Simulation summary

When AlP (F-43m) is measured, the band gap is 2.5 eV (4 K, excitonic edge of the indirect gap). Within PBE, zinc-blende AlP (F-43m) is found to have a calculated band gap of 1.6 eV.
Within GW (G0W0@PBE), AlIn2N6Sc3 (Pmm2, No. 25) is found to have a calculated band gap of 2.3 eV.
In the lab, GaP0.5As0.5 (alloy, F-43m) shows a band gap of 2.05 eV. AsGa2P (P3m1, No. 156) was studied in HSE06@PBE, where its calculated band gap equals 1.6 eV.
Within HSE06@PBE, the (001) surface of Al4GeO8 (C2/m, No. 12) (7.6 Å film) is found to have a calculated band gap of 3.7 eV.
Measurements on bulk Si3N4 (amorphous) find a band gap of 5.0 eV (approximate value). Within r²SCAN+D3(BJ), the (0001) surface of beta-silicon nitride (5.9 Å film) is found to have a calculated band gap of 2.7 eV.
Within HSE06@PBE, the (11-20) surface of Al2GaP3 (P3m1, No. 156) (3.9 Å film) is found to have a calculated band gap of 2.9 eV.
The (11-20) surface of GaAlB2N4 (P3m1) (7.2 Å film) was studied in PBE0@PBE, where its calculated band gap equals 4.1 eV.
Within PBE+D3(BJ), the (100) surface of Ag2BrI (P4/nmm, No. 129) (6.4 Å film) is found to have a calculated band gap of 0.5 eV.
In the lab, bulk AgGaTe2 (chalcopyrite, I-42d) shows a band gap of 1.32 eV (298 K, direct). The (110) surface of AgGaTe2 (I-42d) (6.7 Å film) was studied in r²SCAN+D3(BJ), where its calculated band gap equals 1.1 eV.
Within HSE06@PBE, SeTeW (P-3m1, No. 164) is found to have a calculated band gap of 1.1 eV.
Within HSE06@PBE, the (010) surface of AlAs2Ga2P (Cm, No. 8) (7.9 Å film) is found to have a calculated band gap of 1.8 eV.
Within PBEsol+D3(BJ), Al2GaInO8Zn2 (Cm, No. 8) is found to have a calculated band gap of 1.7 eV.
Within PBEsol, the (001) surface of KNaTe (Pnma, No. 62) (14.1 Å film) is found to have a calculated band gap of 1.8 eV.
Within PBE, a (0001)-oriented film of technetium (about 9 Å thick) is found to have a calculated band gap of 0.0 eV.
As measured, ZnO (P63mc) has a band gap of 3.44 eV. B1 zinc(II) oxide was studied in LDA, where its calculated band gap equals 1.1 eV.
In experiments on WTe2 (1T', 6-layer polytype), the band gap is 0.06 eV (quantum spin Hall monolayer on bilayer graphene/6H-SiC, ARPES). Within LDA (VWN), a free-standing 2D crystal of 2H-tungsten telluride (1 layer) is found to have a calculated band gap of 1.1 eV.
FeMnNi4Pt2 (P-4m2, No. 115) was studied in PBE, where its calculated band gap equals 0.0 eV.
Within HSE06@PBE, Br3ClMg2 (Cm, No. 8) is found to have a calculated band gap of 5.8 eV.
Within HSE06@PBE, SnGeSi2O8 (Imm2) is found to have a calculated band gap of 4.6 eV.
Experiment gives bulk AlAs (zincblende, F-43m) a band gap of 2.13 eV (300 K, indirect). Within PBE, the (110) surface of zinc-blende aluminum arsenide (F-43m, No. 216) (16.2 Å film) is found to have a calculated band gap of 1.0 eV.
Within r²SCAN+D3(BJ), a free-standing 2D crystal of In2SSe (P3m1, No. 156) (2 layers) is found to have a calculated band gap of 1.6 eV.
Within PBE, the (010) surface of NbW3 (Cmmm, No. 65) (9.0 Å film) is found to have a calculated band gap of 0.0 eV.
In experiments on bulk PdS2 (Pbca), the band gap is 0.7 eV. Within rev-vdW-DF2, a free-standing 2D crystal of orthorhombic palladium disulfide (Pbca, No. 61) (3 layers) is found to have a calculated band gap of 0.4 eV.
Experiment gives bulk GeTe (distorted rock salt, R3m) a band gap of 0.6 eV. The (100) surface of GeTe (Pnma) (12.0 Å film) was studied in PBE+SOC, where its calculated band gap equals 0.7 eV.